DFT results

Sc1 Zr5 (Cm)
functional: PBEsol
ΔE_f: 0.0 eV atom⁻¹

fluorite-type LaH2 (Fm-3m)
functional: PBEsol
volume per atom: 15 Å3/atom
measured: volume 15.09 Å³/atom (diffraction)

Fe1 Pd4 Zn1 (P4/mmm), shear strain of +1.2% between the [110] and [001] directions
functional: r2SCAN
remark: not the ground state
magnetic moment: 0.0 Bohr magnetons per atom

Ir5 Ni1 (Cmmm)
functional: MS2
calculated energy band gap: 0.0 eV

Cr1 Cu2 Pd1 (Fm-3m)
functional: RPA@PBEsol
remark: not the ground state; doubtful: it includes the strain energy of another functional's geometry
ΔE_f: 0.1 eV atom⁻¹

Ba1 Nb5 O8 (P4/m), +0.75% (001) biaxial strain
functional: r2SCAN+SOC
electronic DOS in a window of about ±0.4 eV centered on the Fermi energy: 0.167 states/eV per atom

Nb2MoWSe8 (Pm), +2% biaxial strain in the (001) plane
functional: r2SCAN+D3(BJ)
out-of-plane strain ε_⊥ for the (001) orientation: -0.973 %

MgCu2SiSe4 (Pmn21)
functional: DD-r2SCANH
calculated lowest direct bandgap: 2.179 eV

Al3 B2 Ga1 N6 (P3m1)
functional: r2SCAN
cell length a: 2.958 Å
cell parameter along the c axis: 14.44 Å
ρ: 3.890 g/cm³
average nearest-neighbor distance ⟨d_NN⟩: 1.725 Å
minimum first-shell coordination distance d_min of N: 1.513 Å
longest N–neighbour distance in the first coordination sphere: 1.945 Å

Ge2 Hf1 O8 Ti1 (I-4)
functional: PBEsol+DMFT
largest screened d-shell local moment in the paramagnetic phase: 0.000 μB
highest instantaneous on-site magnetic moment of the d electrons: 1.149 μB

Cu1 H3 K1 (P6_3/mmc)
functional: PBEsol
electronic DOS in a window of about ±0.2 eV centered on the Fermi energy: 0.204 states/eV per atom
modulus of rigidity (Hill average): 18.95 GPa
Young's modulus (Voigt–Reuss–Hill average): 46.95 GPa
C11: 45.33 GPa
C12: 15.03 GPa
C13: 3.37 GPa

Ag2 La4 Mg1 Zn1 (R-3m), ε_[0001] = +1%, uniaxial
functional: HSE06
volume per atom: 29 Å3/atom

Al1 Co1 Pt1 Ti1 (Pmma)
functional: EAM (force field)
remark: without LO-TO splitting
top zone-centre optical mode: 333 cm^-1

Au2 Be1 F4 (I-42m)
functional: r2SCAN
cell length a: 6.060 Å
ρ: 7.891 g/cm³
average nearest-neighbor distance ⟨d_NN⟩: 1.809 Å

Ge2 O8 Si1 Sn1 (Cmmm)
functional: MACE-MPA-0 (machine-learned potential)
remark: without LO-TO splitting
top zone-centre optical mode: 817 cm^-1

K2 O6 Ru1 Sc1 (Fm-3m)
functional: MS0
ΔE_f: -1.9 eV atom⁻¹